DFT results

| Compound | Space group | System | Theory | Remark | Volume [Å³ per atom] | lab value |
|---|---|---|---|---|---|---|
| Cu4W3NbTi4 | P-1 | at 5 GPa | HSE12s | - | 14.5 | - |
| InCuAg2S4 | Aem2 | - | DFT (PBEsol) | - | 21.3 | - |
| C26H12Br4GaS14 | P2_1/m | +0.8% equibiaxial strain in (001) | rVV10 | - | 15.9 | unstrained C26H12Br4GaS14 (P21/m): volume = 16.26 Å³/atom (298 K, diffraction) |
| SnNb7 | I4/mmm | - | DFT (PBEsol) | - | 17.9 | - |
| AlGaTi4N2 | P-6m2 | - | DFT (PBEsol) | - | 12.8 | - |
| Zn7Hf | Fm-3m | - | PET-OMAD-S (machine-learned potential) | - | 15.3 | - |
| In5N2As2Sb | R3m | +1% [0001] uniaxial strain | PET-MAD-S 1.6 (machine-learned potential) | - | 23.9 | - |
| CuCsO | I4/mmm | - | optB88-vdW | - | 25.0 | CuCsO (Ama2): volume = 25.60 Å³/atom (diffraction) |
| Al3Cu3SeS5 | P31m | - | DFT (PBEsol) | - | 16.6 | - |
| CN6O | Pnma | - | rev-vdW-DF2 | doubtful: the pseudopotential, basis or grid may have caused an error | 13.2 | volume = 13.58 Å³/atom (150 K, diffraction) |
| In2Ga2AsSb3 | R-3m | -0.75% uniaxial strain along [0001] | DFT (PBEsol) | - | 24.1 | - |
| AlGa2B2As5 | R3m | 40% unlike-species pairs, R3m ordering | DFT (r2SCAN) | - | 19.1 | - |
| InGa2Se4 | P-42m | - | DFT (PBEsol) | - | 26.9 | - |
| Ru7Ti2 | Fmmm | +1% [001] uniaxial strain | CHGNet 0.3.0 (machine-learned potential) | - | 14.9 | - |
| Al6CoWTa | P2 | - | PET-OMat-S (machine-learned potential) | - | 15.2 | - |
| trirutile Cr2TeO6 | - | antiferromagnetic order between adjacent (100) planes | DFT (r2SCAN) | - | 10.4 | Cr2TeO6 (P42/mnm): volume = 10.35 Å³/atom (diffraction) |
| Hf3Ca4O10 | I4/mmm | - | N12 | - | 13.4 | - |
| RaSb2O6 | P-31m | -1.5% biaxial strain in the (0001) plane | DFT (r2SCAN) | - | 16.2 | - |
| SnHgPb2S4 | R-3m | - | DFT (r2SCAN) | - | 24.6 | - |
| Mg2SbN3 | C2/c | - | SevenNet-l3i5 (machine-learned potential) | - | 13.2 | - |
| Mo2C | Pbcn | +0.5% biaxial strain in the (100) plane | MACE-MPA-0 (machine-learned potential) | - | 12.5 | - |
| In5C3As | P6_3mc | - | DFT (r2SCAN) | - | 19.2 | - |
| Ag3Co5 | Pmm2 | - | PET-OMat-S (machine-learned potential) | - | 13.6 | - |
| AlMnB | Cmmm | - | r²SCAN+rVV10 | - | 10.8 | - |